{"formula": "ZnV2O6", "sg": "C2", "case": "+1.6% biaxial strain in the (001) plane", "xc": "GGA-PBE", "remark": "doubtful: this method may have relaxed the cell to another structure than the given one", "longest distance from Zn to its first shell of neighbours [Å]": 1.962, "strain normal to the (001) plane [%]": -1.217}
{"formula": "TiSe2", "case": "nanosheet", "xc": "r²SCAN+rVV10", "remark": "doubtful: it includes the strain energy of another functional's geometry", "formation energy [eV per atom]": -1.22}
{"formula": "Ga6Se5S", "case": "nanosheet", "xc": "GLLB-SC", "electron effective mass [electron masses]": 0.19}
{"formula": "Ag2PdGeO4", "sg": "No. 119", "xc": "SevenNet-l3i5 (machine-learned potential)", "formation energy [eV per atom]": -0.44}
{"formula": "LiBaBi", "sg": "No. 189", "xc": "r²SCAN+D3(BJ)", "electron effective mass [electron masses]": 0.22}
{"formula": "BaN2", "sg": "No. 139", "xc": "GGA-PBEsol", "lowest optical phonon at the zone centre (negative if imaginary) [cm⁻¹]": 222.7}
{"formula": "ZnSiO3", "sg": "No. 8", "case": "+1% uniaxial strain along [001]", "xc": "rigid-ion Morse (force field)", "volume [Å³ per atom]": 10.1, "expt.": "unstrained ZnSiO3 (C2/c): volume = 11.05 Å³/atom (diffraction)"}
{"formula": "Ge2SSe", "sg": "No. 11", "case": "+2.4% biaxial strain in the (001) plane", "xc": "LDA", "hole mass (harmonic mean over directions) [m_e]": 0.498, "energy relative to the unstrained cell [meV/atom]": 7.541, "mean in-plane stress, positive in tension [GPa]": 2.293}
{"formula": "rhombohedral GeTe", "case": "-1.5% biaxial strain in the (0001) plane", "xc": "revPBE", "remark": "without LO-TO splitting", "highest zone-center phonon [cm⁻¹]": 168, "expt.": "unstrained GeTe (rhombohedral ferroelectric, R3m): highest zone-centre phonon = 127 cm⁻¹ (Raman scattering)"}
{"formula": "Ni", "sg": "No. 229", "case": "at 5 GPa", "xc": "LDA", "lattice constant a [Å]": 2.701, "density [g/cm³]": 9.893, "mean distance to the nearest neighbour [Å]": 2.339, "shortest distance from Ni to its first shell of neighbours [Å]": 2.339, "longest distance from Ni to its first shell of neighbours [Å]": 2.339, "change in volume [%]": -1.851, "expt.": "Ni (Im-3m): a = 2.82 Å (film, 3.5 nm, grazing-angle XRD); Ni (cubic, Fm-3m) at ambient pressure: density = 8.9 g/cm³ (293 K)"}
{"formula": "SnS2", "sg": "No. 122", "case": "+2.4% biaxial strain in the (001) plane, other dimensions held", "xc": "GGA-PBE", "remark": "without LO-TO splitting", "highest zone-center phonon [cm⁻¹]": 334, "expt.": "unstrained SnS2 (P-3m1): highest zone-centre phonon = 339 cm⁻¹ (single crystal, room-temperature far-infrared reflectivity)"}
{"formula": "3R-WS2", "case": "at 0.5 GPa", "xc": "GFN1-xTB (tight binding)", "lowest optical phonon at the zone centre (negative if imaginary) [cm⁻¹]": 311.0}
{"formula": "Ge2OS", "sg": "P-4m2", "xc": "LDA", "remark": "doubtful: the gap is so narrow that the bands may be crossed or inverted", "theoretical band gap [eV]": 0.09}
{"formula": "PbMgSSe", "sg": "P3m1", "xc": "HSE06@PBE", "theoretical smallest direct gap [eV]": 2.334}
{"formula": "wurtzite InAs", "xc": "GGA-PBEsol", "volume [Å³ per atom]": 28.2, "expt.": "InAs (F-43m): volume = 27.79 Å³/atom (diffraction)"}
{"formula": "Ge4S5TeSe2", "sg": "No. 8", "xc": "GGA-PBE", "remark": "doubtful: it includes the strain energy of another functional's geometry", "formation energy [eV per atom]": -0.08}
{"formula": "Rb2LiLuCl6", "sg": "No. 166", "xc": "WC", "remark": "without LO-TO splitting", "highest zone-center phonon [cm⁻¹]": 362}
{"formula": "PtSSe", "sg": "No. 2", "case": "P-1 order with 62% unlike pairs", "xc": "LDA", "density of states within about 0.4 eV of the Fermi level [states/eV per atom]": 0.206}
{"formula": "Ti2IrCo2Al", "sg": "No. 38", "case": "+0.75% biaxial strain in the (100) plane", "xc": "GGA-PBEsol", "longest distance from Al to its first shell of neighbours [Å]": 2.789, "strain normal to the (100) plane [%]": -0.850}
{"formula": "Ru2PtNiSi8", "sg": "R3m", "xc": "vdW-DF-cx", "remark": "doubtful: it includes the strain energy of another functional's geometry", "formation energy [eV per atom]": -0.34}
{"formula": "GaAl3N4", "sg": "Cm", "xc": "GGA-PBEsol", "volume [Å³ per atom]": 10.7}
{"formula": "W3MoSe8", "sg": "No. 25", "case": "-0.75% biaxial strain in the (010) plane", "xc": "vdW-DF", "remark": "doubtful", "electron effective mass [electron masses]": 0.77}
{"formula": "SnSiO4", "sg": "No. 109", "xc": "MACE-MPA-0+D3(BJ) (machine-learned potential)", "shear modulus (Hill average) [GPa]": 89.94, "Young's modulus (Hill average) [GPa]": 237.3, "elastic constant C11 [GPa]": 419.8, "elastic constant C12 [GPa]": 10.21, "elastic constant C13 [GPa]": 161.9, "elastic constant C33 [GPa]": 558.4}
{"formula": "Sr3VIr2O9", "sg": "P63/mmc", "xc": "PBE+U", "largest spin moment on one atom [μB]": 0.410}